Computed values

1. L1₀-ordered AuAg: PET-MAD-S 1.6 (machine-learned potential) bulk modulus 104 GPa
2. Sn2GeS2Se3Te, sheet: GGA-PBE mean distance to the nearest neighbour 2.616 Å, height between the outermost atoms 3.575 Å, lattice constant a 3.728 Å, lattice constant b 19.72 Å, mean distance from Sn to its 6 nearest neighbours 2.755 Å, mean distance from Ge to its 6 nearest neighbours 2.555 Å
3. PbTaSe₂ [P6̄m2], (112̄0) surface, 7.0 Å slab: PET-OMAD-S (machine-learned potential) surface energy 0.89 J/m2
4. ordered W₀.₅Mo₀.₅Te₂ [P6̄m2], antimony-for-tungsten substitution, 1 out of 4: rev-vdW-DF2 substitution energy 2.27 eV
5. NiCo₂Si₆ [P3̄m1], (112̄0) surface, 7.5 Å slab: SevenNet-0 (machine-learned potential) surface energy 1.02 J/m2
6. Mo2S3Se [P-3m1], I substituting for Se, 1 in 6: PBE+D3(BJ) lattice constant a 3.183 Å, lattice constant c 24.63 Å, mean distance from the doped site to its 3 nearest neighbours 2.770 Å, change in volume per atom 0.989 %
7. TiZrHf₂O₈ [I4̄2m], neutral oxygen vacancy (4-fold site), 24-atom supercell: r²SCAN largest shift of a host atom 0.221 Å
8. Ga₃Sb₂As [Imm2], neutral antimony interstitial, 30-site supercell, all Δμ = 0 relative to the elemental phases: GGA-PBEsol formation energy 2.82 eV
9. Al₃CuIr₂Ru₂ [I4̄m2], germanium-for-aluminum substitution (site 2 of 2), 8.33% Ge-doped: vdW-DF-C09 (remark: doubtful) density of states within about 0.4 eV of the Fermi level 0.693 states/eV per atom
10. α-cristobalite-like carbon dioxide, antimony-for-carbon substitution, 25% Sb-doped: GGA-PBEsol net spin moment of the cell 0.989 μB, largest spin moment on one atom 0.154 μB
11. CoTiO3 [R-3]: PBE+rVV10L density of states within about 0.4 eV of the Fermi level 0.429 states/eV per atom, spin polarisation near the Fermi level -95.76 %, largest spin moment on one atom 2.522 μB; vs observed: ordered moment 3.08 μB (for Co, at 1.5 K, by neutron diffraction, on a powder)
12. Sn₃Pt₂ [P6₃/mmc]: GGA-PBEsol density of states within about 0.4 eV of the Fermi level 0.333 states/eV per atom
13. TiHf₇C₄N₄ [Pmm2], neutral nitrogen-on-carbon antisite defect (next to 4 Hf and 2 Ti), 32-site supercell, all Δμ = 0 relative to the elemental phases: MACE-MPA-0 (machine-learned potential) formation energy -1.60 eV
14. Al₂GaN₃ [Cm], germanium-for-gallium substitution (site 2 of 2), 1 out of 6: DFT-LDA (remark: doubtful: it includes the strain energy of another functional's geometry) substitution energy 2.75 eV
15. PtK₂S₂ [C2/m], gallium-for-platinum substitution, 1 out of 7: PET-OMat-S (machine-learned potential) substitution energy 0.71 eV
16. MnSb2Se4 [P-1]: optB86b-vdW (remark: not the ground state; doubtful) spin polarisation near the Fermi level 28.33 %